| Formula | Space group | experiment | Theory | Remark | Result |
|---|---|---|---|---|---|
| Zr5TiRu4 | P4/mmm | - | r²SCAN | - | Vzz at the Ti nucleus 4.34 ×10²¹ V/m²; quadrupole asymmetry parameter for titanium 0.00; absolute value of eQV_zz/h at the titanium nucleus 25.9 MHz; highest NQR transition frequency for Ti 5.56 MHz |
| BaLa2In3 | P4/mmm | - | r²SCAN | metallic, and in good metals electrons carry most of the heat | Pugh ratio (K/G) 2.14; speed of longitudinal sound waves 3.20 km s⁻¹; vt 1.72 km s⁻¹; vm 1.92 km s⁻¹; Debye temperature TD 177 K; κph,min 0.36 W m⁻¹ K⁻¹ |
| Bi2MgTiO6 | P1 | - | r²SCAN | - | atomic volume 13.7 Å3/atom |
| LiCa3OsO6 | R-3c | ordered moment 2.2 μB (for Os, neutron powder diffraction) | r²SCAN | - | largest on-site spin moment (sphere-integrated) 1.32 μB; avg. spin splitting (VBM − 1 eV to VBM) 0.006 eV; mean spin-splitting energy over the first 1 eV of the unoccupied bands 0.006 eV; energy of the lowest competing magnetic order relative to the lowest altermagnetic order 14 meV per magnetic atom |
| Ag4CdSi2S7 | Cc | - | r²SCAN shifted to the HSE06 gap | - | refractive index extrapolated to infinite wavelength 2.39; ε_inf 5.73; index of refraction at 589 nm 2.53; long-wavelength Δn 0.060; birefringence (λ = 589 nm) 0.079; direct absorption onset at α = 1 μm⁻¹ 2.77 eV |
| CsAgWS4 | P21/m | - | r²SCAN+rVV10 | - | E_hull 57 meV/atom; cohesive energy Ec 4.30 eV atom⁻¹; D_calc 4.67 g/cm^3; ΔHf (incl. SOC) -0.769 eV atom⁻¹ |
| YRhPt2Si2 | P-3m1 | - | r²SCAN | - | imaginary part of the interband dielectric function at 0.5 eV 32; imaginary part of the interband dielectric function at 0.75 eV 14; imaginary part of the interband dielectric function at 1 eV 16; imaginary part of the interband dielectric function at 1.25 eV 21; imaginary part of the interband dielectric function at 1.5 eV 28; imaginary part of the interband dielectric function at 2 eV 15 |
| SrAl2Si2 | P-3m1 | - | r²SCAN | - | 11 component of the elastic stiffness tensor in Voigt notation 141 GPa; 12 component of the elastic stiffness tensor in Voigt notation 35.4 GPa; 13 component of the elastic stiffness tensor in Voigt notation 27.6 GPa; 33 component of the elastic stiffness tensor in Voigt notation 114 GPa; 44 component of the elastic stiffness tensor in Voigt notation 38.4 GPa; 14 component of the elastic stiffness tensor in Voigt notation 9.9 GPa |
| GdIrIn | P-62m | - | r²SCAN | - | n(In 5s) per atom summed over filled states 1.1; occupied In 5s band centre relative to EF -6.04 eV; n(In 5p) per atom summed over filled states 2.0; occupied In 5p band centre relative to EF -2.92 eV |
| RhPtAuIn | Pmmm | - | r²SCAN | - | shortest Pt–Au bond length 2.80 Å; shortest Rh–In bond length 2.80 Å |
| Sc9HfZr2 | P4/mmm | - | r²SCAN | - | PDOS(EF) of scandium 3d orbitals per eV per atom of Sc 0.82; PDOS(EF) of hafnium 5d orbitals per eV per atom of Hf 1.33; PDOS(EF) of zirconium 4d orbitals per eV per atom of Zr 1.20 |
| HfNbAg2Ge4 | P4mm | - | r²SCAN | - | Vzz at the Hf nucleus 6.42 ×10²¹ V/m²; quadrupole asymmetry parameter for hafnium 0.00; absolute value of eQV_zz/h at the hafnium nucleus 523 MHz; highest NQR transition frequency for Hf 112 MHz; Vzz at the Nb nucleus -2.14 ×10²¹ V/m²; quadrupole asymmetry parameter for niobium 0.00 |
| BaCuAuSn2 | I-4m2 | - | r²SCAN | - | DOS at the Fermi level 0.36 per eV per atom |
| AuSnF6 | P-1 | - | r²SCAN+rVV10 | - | G 11.9 GPa; Young's modulus 32.2 GPa; lateral contraction ratio ν 0.35; D_calc 6.25 g/cm^3; inverse volume compressibility 34.0 GPa; elastic anisotropy index Aᵁ 5.8 |
| C14H14Cu2I2N4 | P-1 | - | r²SCAN+rVV10 | - | density of states effective mass of holes 7.8 m_e; NV (300 K) 5.4e+20 cm⁻³; VB1–VB2 splitting 0.11 eV |
| Ba2Sb2O5 | Pnma | - | r²SCAN | - | density-of-states mass of conduction electrons 2.7 m_e; effective density of states for electrons at T = 300 K 1.1e+20 cm⁻³; energy separation to the next conduction band 0.00 eV; mh 1.7 m_e; density of states effective mass of holes 4.0 m_e; NV (300 K) 2e+20 cm⁻³ |